Calculated properties

NiAl (R-3m), (10-10)-oriented surface, film 5.5 angstroms in thickness by EAM (force field) -> surface energy 1.79 J/m2
Mo2TeS3 (Cm) by PBE+D3(BJ) (remark: doubtful) -> mean electron mass 0.57 m_e
SnGe (R-3m), (0001) surface, 21.2 Å film, hydrogen-capped by DFT-PBE (remark: doubtful: it includes the strain energy of another functional's geometry) -> surface energy relative to the bulk and H2 molecules 0.354 J/m²
LiInO2 (I41/amd), (100) surface, 8.7 Å film by HSE06@PBE -> electron affinity 3.36 eV
Hf3ZrS8 (P-3m1), nanosheet, thickness of 2 layers by DFT (LDA) -> electron affinity 5.64 eV
InGaAl2O6 (R3) by DFT-PBEsol -> lattice constant a 5.019 Å, lattice constant c 13.34 Å
NaHS (P2_1/m), neutral H_i defect, 36-atom simulation cell, with respect to the elemental phases by DFT-PBEsol -> defect formation energy 1.86 eV
SnSi4C5 (R3m), neutral C_i defect, cell size N_atoms = 30 by DFT-PBE -> calculated widest gap near the Fermi level 0.204 eV, calculated gap between filled and empty levels 0.204 eV
HfTa2C3 (P2/m), neutral v_Ta defect (site 2 of 3), cell size N_atoms = 24 by DFT-PBEsol -> density of states within about 0.4 eV of the Fermi level 0.223 states/eV per atom
SrCdSbF (P4/nmm) by DFT-PBEsol -> lattice constant a 4.421 Å, lattice constant c 9.367 Å, density 6.182 g/cm³, mean distance to the nearest neighbour 2.710 Å, shortest distance between two atoms 2.528 Å
Al3As2Sb (P3m1), (11-20)-oriented surface, film 4.1 angstroms in thickness by DFT-PBEsol -> surface energy 0.58 J/m2
CdHg3Te4 (Pmm2), Al substituting for Hg (site 1 of 4), 1 in 12 by WC (remark: doubtful: it includes the strain energy of another functional's geometry) -> substitution energy -0.20 eV
WTiO4 (Imm2), (100)-oriented surface, film 6.0 angstroms in thickness by DFT (r2SCAN) -> largest spin moment on one atom 0.937 μB
L12 ZrIr3 (Pm-3m), (111)-oriented surface, film 11.5 angstroms in thickness by DFT-PBE -> work function 4.73 eV
PdNiSi2 (Pmn2_1), (010)-oriented surface, film 5.4 angstroms in thickness by DFT-PBEsol -> density of states within about 0.2 eV of the Fermi level 0.686 states/eV per atom
cubic GaAs, Si_As defect, Si doping level: 25% by DFT (r2SCAN) (remark: doubtful) -> change in volume per atom -0.765 %
SnGe2 (P-3m1), (10-11)-oriented surface, H-capped slab of thickness 3.5 Å by AM05 -> electron affinity 4.33 eV
SnSi3Ge4 (I2_12_12_1), neutral v_Si defect (site 1 of 3), 32-atom simulation cell, with respect to the elemental phases by PET-MAD-S 1.6 (machine-learned potential) -> defect formation energy 2.64 eV
Ni4GaAl3 (P4/mmm) by DFT-PBEsol -> lattice constant a 5.711 Å, lattice constant c 2.883 Å
GaAl2P2As (P3m1), neutral F interstitial, 24-atom cell by PW91 -> calculated widest gap near the Fermi level 1.350 eV, calculated gap between filled and empty levels 0.000 eV
VOTe (Cmmm) by DFT-PBE -> net moment 0.47 μB/atom
PtSn4 (Ccce), (110)-oriented surface, film 11.2 angstroms in thickness by DFT-PBE -> density of states within about 0.2 eV of the Fermi level 0.438 states/eV per atom
Zn4Se2TeS (I-42m) by DFT (r2SCAN) -> volume 23.2 Å³/atom
CaO (I4/mmm), neutral H_i defect, +3% biaxial (001) strain, 32-atom supercell, O-rich conditions by MACE-MPA-0 (machine-learned potential) -> defect formation energy 0.78 eV
Sn3SSe5, Bi substituting for Se (site 3 of 5) in a sheet, 1 in 15 by WC (remark: doubtful) -> net spin moment of the cell 0.911 μB
GaAl2B5N8 (Pm) by DFT (r2SCAN) -> static permittivity 9.4
monoclinic Li2ZrO3 (C2/c), (010)-oriented surface, film 4.5 angstroms in thickness by HSE06@PBE -> calculated band gap 3.64 eV; vs lab value: bulk Li2ZrO3 (C2/c): smallest direct gap = 5.5 eV (powder, UV-vis diffuse reflectance)
W2MoS6, neutral v_W defect (site 1 of 2) in a sheet, 27-atom simulation cell, with respect to the elemental phases by PET-OMat-S (machine-learned potential) -> defect formation energy 6.08 eV
Ba2SnPbS4 (P2_1) by HSEsol (remark: doubtful: it includes the strain energy of another functional's geometry) -> energy of mixing from BaSnS2 and BaPbS2 in the P21/c structure -6.425 meV/atom
monoclinic NaOH (P2_1/m), (010)-oriented surface, film 5.1 angstroms in thickness by HSE06@PBE -> calculated band gap 4.08 eV
3R-TaS2, nanosheet, thickness of 3 layers by PBE+D3(BJ) -> density of states within about 0.2 eV of the Fermi level 0.735 states/eV per atom
zinc-blende GaSb, (110)-oriented surface, film 6.6 angstroms in thickness by revPBE -> ionization energy 4.39 eV; vs lab value: ionisation energy = 4.76 eV (single crystal, (110) face, photoelectric threshold)